Formula & Space group & Method & Cell volume per atom [Å3/atom] & measured \\
\hline
monoclinic SbF3 (antimony(III) fluoride) & P2_1/m & r2SCAN+rVV10 & 15.2 & SbF3 (Ama2): volume = 16.76 Å³/atom (diffraction) \\